Task: estimate the N12 result for ScZrIr2 [C2/m].
Answer: calculated band gap 0.00 eV

Task: estimate the HSE06 hybrid DFT result for K2NaLiSSe [Pmm2].
Answer: calculated band gap 3.49 eV

Task: estimate the DD-PBE0 result for CdZn5S4Se2 [P3m1] (with the lattice vectors of MgZn5S4Se2).
Answer: calculated band gap 2.05 eV

Q: What does HSE06 hybrid DFT give for Ca2AgAs [Fm-3m] (remark: doubtful: the k-points may have missed a band edge, or a crossing of bands)?
A: The calculated band gap is 0.29 eV.

Q: What does r2SCAN50 give for ZnGa2SnAs4 [I-42m]?
A: The calculated band gap is 3.08 eV.

Q: What does PBEsol+SOC give for Hf2Zr3VN6 [P-62m]?
A: The calculated band gap is 0.00 eV.

Task: estimate the HISS+SOC result for In5PAs3Sb [R3m].
Answer: calculated band gap 0.00 eV

When unstrained RuB2 (orthorhombic layered, puckered boron honeycomb, Pmmn) is measured, the band gap is 0 eV (metallic, no gap).
Task: estimate the r2SCAN meta-GGA result for RuB2 [Pmmn] ((100) in-plane biaxial strain of -1%).
Answer: calculated band gap 0.00 eV

Task: estimate the HSE06@PBE result for ordered Na1.75Li0.25O [P-43m].
Answer: calculated band gap 3.70 eV

Task: estimate the r2SCAN+rVV10 result for FeF4 [Cmmm] (remark: not the ground state).
Answer: calculated band gap 0.94 eV

Task: estimate the HSE06 hybrid DFT result for Mg2Zn2SSe3 [R3m].
Answer: calculated band gap 2.74 eV

Task: estimate the HISS result for Cd2PtAg [Pmmm].
Answer: calculated band gap 0.00 eV

Task: estimate the evGW0@r2SCAN result for TaMnCoAl [F-43m].
Answer: calculated band gap 0.26 eV

Task: estimate the DSH result for NaBiSTe [R3m].
Answer: calculated band gap 2.10 eV

Q: What does BEEF-vdW give for Ru3TiAl2 [P-3m1]?
A: The calculated band gap is 0.00 eV.

Task: estimate the HSE06 hybrid DFT result for Cs2SnCl4Br2 [I4/mmm].
Answer: calculated band gap 3.48 eV